According to vdW-DF-cx, tetragonal Sr2Rh3CuGa4 (P-4m2, tetragonal) has an electronic DOS in a window of about ±0.4 eV centered on the Fermi energy of 0.517 states/eV per atom. Experiment gives CaSnO3 (Pnma) an ionisation energy of 8.207 eV (film, 17 nm, in situ UPS). According to mBEEF, the (110) surface of post-perovskite calcium stannate (12.0 Å film) has an ionization energy of 6.00 eV. According to HSE06 hybrid DFT, the (10-10) surface of Sc3Pt3CuGe2 (P-62m) (11.4 Å film) has a calculated band gap of 0.00 eV. At the DFT-LDA level, a sheet of PbMnBr4 (P2/m) (1 layer) shows an ionization energy of 6.19 eV. At the r²SCAN+SOC level, the (110) surface of tetragonal ordered Zr0.75Ti0.25Rh (P4/mmm, tetragonal) (11.0 Å film) shows a calculated band gap of 0.00 eV. At the DFT (PBEsol) level, the neutral point defect S_W in a sheet of ordered W0.5Mo0.5S2 (24-atom cell, from the pure elements) shows a defect formation enthalpy ΔHf of 5.97 eV. At the r2SCAN meta-GGA level, Al5GaP2As4 (C2) shows a volume per atom of 17.6 Å³/atom. At the r2SCAN meta-GGA level, the point defect Pt_Co (site 5 of 5) in trigonal Ru4Rh3Co5 (P3m1, trigonal) (6.67% Pt) shows an electronic DOS in a window of about ±0.4 eV centered on the Fermi energy of 1.030 states/eV per atom, an electron spin polarization in an energy window around EF of -7.27 %, a net spin magnetization integrated over the cell of 27.84 Bohr magnetons and a highest spin moment of any atom of 1.999 Bohr magnetons. According to DFT-LDA, tetragonal Ti2CoGa (P4/mmm, tetragonal) has a calculated band gap of 0.00 eV. According to HSE06 hybrid DFT, rhombohedral Mg3Pd4Sb (R-3m, rhombohedral) has an electronic DOS in a window of about ±0.4 eV centered on the Fermi energy of 0.224 states/eV per atom. According to r²SCAN+SOC, the point defect Mg_Ca in orthorhombic SrCaInN (Cmcm, orthorhombic) (1 in 8) (remark: doubtful: it includes the strain energy of another functional's geometry) has a substitutional energy of 0.45 eV. At the MACE-MPA-0 (machine-learned potential) level, the neutral point defect Sn_Cu (next to 1 Au, 2 Cu and 5 Sn) in monoclinic AuCu6Sn5 (Pm, monoclinic) (24-atom cell, from the pure elements) shows a defect formation enthalpy ΔHf of 0.42 eV. At the DFT (PBEsol) level, Nb5Fe (P4/mmm) shows an electronic DOS in a window of about ±0.4 eV centered on the Fermi energy of 0.996 states/eV per atom, an electron spin polarization in an energy window around EF of 5.92 % and a highest spin moment of any atom of 1.018 Bohr magnetons. According to optB88-vdW, the neutral point defect V_S (next to 3 Sn) in monoclinic NbSn2S4Se2 (C2/m, monoclinic) (27-atom cell) has an electronic DOS in a window of about ±0.4 eV centered on the Fermi energy of 0.284 states/eV per atom. According to rev-vdW-DF2, triclinic Ca4Cu (P-1, triclinic) has an electronic DOS in a window of about ±0.4 eV centered on the Fermi energy of 0.945 states/eV per atom. According to DFT (PBEsol), ScCo4Al (F-43m) has a net spin magnetization integrated over the cell of 12.53 Bohr magnetons and a highest spin moment of any atom of 0.885 Bohr magnetons. At the r2SCAN meta-GGA level, the (100) surface of orthorhombic Y3Cu2 (Cmmm, orthorhombic) (8.9 Å film) shows an average nearest-neighbor distance ⟨dNN⟩ of 2.727 Å, a slab thickness d between the centres of the outermost atoms of 6.725 Å and a min. internuclear distance of 2.508 Å. According to DFT-LDA, tetragonal Mn2FeB2 (P4/mbm, tetragonal) has an electronic DOS in a window of about ±0.2 eV centered on the Fermi energy of 0.975 states/eV per atom, an electron spin polarization in an energy window around EF of 7.54 % and a highest spin moment of any atom of 1.343 Bohr magnetons. According to r²SCAN+SOC, the point defect Ge_C (next to 3 Ta and 3 V) in monoclinic Ta3V2C5 (C2/m, monoclinic) (1 in 15) has an electronic DOS in a window of about ±0.4 eV centered on the Fermi energy of 0.349 states/eV per atom. According to HSE06 hybrid DFT, a neutral Pt vacancy in Pt2Cu3 (P42/m) (40-atom cell, Cu-rich) (remark: doubtful: it includes the strain energy of another functional's geometry) has a defect formation enthalpy ΔHf of 0.84 eV. At the PET-OMat-S (machine-learned potential) level, tetragonal Y3ScIr4 (P4/mmm, tetragonal) (remark: without LO-TO splitting) shows a highest-frequency Γ mode without LO–TO splitting of 288 1/cm. According to MACE-MPA-0 (machine-learned potential), tetragonal ordered Hg0.6Zn0.4Te (I-4m2, tetragonal) has an incompressibility of 38 GPa. At the rev-vdW-DF2 level, the neutral point defect V_In in tetragonal Ag9In2Bi (P4/mmm, tetragonal) (24-atom cell, from the pure elements) (remark: doubtful: it includes the strain energy of another functional's geometry) shows a defect formation enthalpy ΔHf of 0.96 eV. According to HSE06 hybrid DFT, the (100) surface of monoclinic V5Mo (C2/m, monoclinic) (11.0 Å film) has a workfunction of 3.89 eV.